Calculated properties

Crystal & Symmetry & System & Theory & Result & expt. \\
\hline
CsLi2Cl3 & P-4m2, #115 & lattice parameters set to CsLi2Br3 values & DFT-PBEsol & CBM effective mass 0.44 m_e & - \\
WRuIr2O8 & Cmm2, #35 & +3% strain applied along the [100] axis & DFT-r2SCAN & cell volume per atom 11.1 Å3/atom & - \\
C6H3F3 & C2/c & at 2 GPa & HSE06+D3 & cell parameter a 7.713 Å; unit-cell parameter b 10.64 Å; unit-cell parameter c 6.648 Å; ρ 1.884 g/cm3; average distance from each atom to its closest neighbor 1.209 Å; shortest H–neighbor distance in the first coordination shell 1.076 Å & C6H3F3 (C2/c): a = 7.424, b = 11.59, c = 7.047 Å (single crystal, 233 K, single-crystal X-ray diffraction, on the paper's own axes) \\
VNbCN & C2/m, #12 & - & mBEEF & electronic density of states near the Fermi level (within about 0.2 eV) 0.359 states/eV per atom & - \\
LuGaO3 & Pm-3m, #221 & - & DD-RSH-CAM & calculated minimum direct energy gap 6.416 eV & - \\
rutile MgF2 & - & +1% biaxial strain parallel to (110) & DFT-PBEsol & calculated band gap 6.78 eV & unstrained MgF2 (P42/mnm): optical gap = 11.8 eV (single crystal) \\
V7Mo & I4/mmm, #139 & - & vdW-DF-C09 & electronic density of states near the Fermi level (within about 0.2 eV) 1.553 states/eV per atom & - \\
BaHgBi & P63/mmc & - & DFT-PBEsol & electronic density of states near the Fermi level (within about 0.2 eV) 0.484 states/eV per atom; G_Hill 10.44 GPa; isotropic Young's modulus in the Voigt–Reuss–Hill (VRH) scheme 28.21 GPa; C11 60.23 GPa; C12 51.30 GPa; C13 17.55 GPa & - \\